- V$_{2}$ZnN (P6$_{3}$/mmc, No. 194): r2SCAN meta-GGA calculated band-gap energy 0.00 eV
- La$_{4}$Zn$_{3}$O$_{9}$ (Pnma, No. 62): HSE06 hybrid DFT calculated band-gap energy 3.43 eV
- Na$_{2}$CdSiSe$_{4}$ (C2, No. 5): HSE06+D3 calculated band-gap energy 2.86 eV
- CaZnGeO$_{4}$ (Pnma, No. 62): HSE06 hybrid DFT calculated band-gap energy 4.44 eV
- dibismuth tetroxide (Pnna, No. 52): HSE06 hybrid DFT calculated band-gap energy 2.33 eV [expt.: BiO2 (C2/c): optical gap 2.0 eV (at an unstated temperature)]
- potassium plumbite (P$\bar{1}$, No. 2): DD-r2SCANH with spin-orbit coupling calculated band-gap energy 3.80 eV
- Ni$_{12}$GaTe$_{20}$Br$_{3}$ (P$\bar{3}$m1, No. 164): r2SCAN+rVV10 calculated band-gap energy 0.00 eV
- Mg11As4Se5 (I-4m2): HSE06 hybrid DFT calculated band-gap energy 2.23 eV
- GdGa18B5N24 (P1): HSE06 hybrid DFT calculated band-gap energy 3.15 eV
- BiMoO$_{4}$Cl (Pca2$_{1}$, No. 29): r2SCAN+D4 calculated band-gap energy 2.44 eV
- Cs$_{2}$(N$_{3}$)I (P4/mbm, No. 127): HSE06 hybrid DFT calculated band-gap energy 5.32 eV
- Zn$_{5}$Sn$_{4}$Ta$_{2}$O$_{18}$ (R$\bar{3}$, No. 148): r2SCANh calculated band-gap energy 4.00 eV